When HfMoSi₄ (space group Cmme, no. 67) is calculated with DFT (PBE), the formation energy is -0.38 eV per atom. Experimentally, Ga2O3 (β, monoclinic, C2/m) has a smallest direct gap of 4.76 eV. We ran GLLB-SC on Ga2O3 (space group P3121) and found that its theoretical smallest direct gap is 4.154 eV. We ran r2SCAN meta-GGA on Ni₆AuCu₂Sn₃ (space group Immm, no. 71) ((100) in-plane biaxial strain of -2%) and found that its density of states within about 0.4 eV of the Fermi level is 0.506 states/eV per atom. When In₃GaO₆ (space group R32, no. 155) is calculated with PET-OMat-S (machine-learned potential), the volume is 12.4 Å³ per atom. We ran PBE+D3(BJ) on 1T-TiSe₂ and found that its density of states within about 0.2 eV of the Fermi level is 0.316 states/eV per atom and its mean Fermi velocity is 4.184 10⁵ m/s. When AuC₆ (space group P6/mmm, no. 191) (12 GPa) is calculated with DFT (PBEsol), the theoretical band gap is 0.00 eV. When Mg₃O₂Te (space group P3̄m1, no. 164) is calculated with revPBE, the volume is 15.1 Å³ per atom. When TlInSSe (space group P4/mmm, no. 123) (0.5 GPa) is calculated with DFT (PBEsol), the density of states within about 0.2 eV of the Fermi level is 0.473 states/eV per atom and the mean Fermi velocity is 7.590 10⁵ m/s. When Fe3N (P6322) is measured, the ordered moment is 2 μB (powder, for Fe, SQUID magnetometry). When ε-Fe₃N is calculated with DFT (PBE), the density of states within about 0.2 eV of the Fermi level is 0.771 states/eV per atom, the spin polarisation near the Fermi level is -47.72 % and the largest spin moment on one atom is 2.101 μB. Measurements on In0.75Ga0.25As (alloy, F-43m) find a band gap of 0.57 eV (12 K, band-to-band photoluminescence peak). When In3GaAs4 (space group R3m) is calculated with HSE06+D3(BJ)-ATM, the theoretical smallest direct gap is 0.349 eV. We ran GFN1-xTB (tight binding) on AlIn3N4 (space group Cm) and found that its volume is 16.1 Å³ per atom. When Ag₂PbGeSe₄ (space group Ama2, no. 40) is calculated with DFT (PBEsol), the volume is 24.2 Å³ per atom.